At the GW (G₀W₀@PBE) level, magnesium carbodiimide (R-3m) shows a calculated minimum direct band gap of 6.551 eV.

According to DFT (LDA), Fe5Si (C2/m) (spins ferromagnetic) has a formation energy from the elements of -0.22 eV atom⁻¹.

At the r2SCAN+D3(BJ) level, TlAgO2 (R-3m) shows a volume of 16.1 Å^3/atom.

At the DFT (LDA) level, SrI2 (R-3m) shows a volume of 41.2 Å^3/atom. As measured, SrI2 (Pbca) has a volume of 41.45 Å³/atom (diffraction).

At the DFT (r2SCAN) level, GaZnNi2Fe4 (P-4m2) shows a density of states within about 0.2 eV of the Fermi energy of 0.648 states/eV per atom, a spin polarization near the Fermi level of -44.42 % and a maximum spin magnetic moment on a single atom of 2.769 μB.

According to DFT-PBEsol, Zr4Ti4CN (C2/m) has a volume of 16.2 Å^3/atom.

At the DFT-PBEsol level, Cu3Pd2Co2 (Imm2) shows a lattice constant a of 2.615 Å, a length of lattice vector b of 3.589 Å, a c lattice constant of 18.11 Å, a crystal density of 10.19 g/cc, an avg. NN distance rNN of 2.529 Å and a smallest first-neighbour distance of palladium of 2.548 Å.

According to MACE-MPA-0 (machine-learned potential), ordered Ba0.5Ca0.5O (P4/mmm) has a shear modulus (VRH average) of 47.66 GPa, an E_VRH of 119.6 GPa, a stiffness matrix element C11 of 137.8 GPa, a stiffness matrix element C12 of 52.77 GPa, a stiffness matrix element C13 of 47.58 GPa and a stiffness matrix element C33 of 161.3 GPa.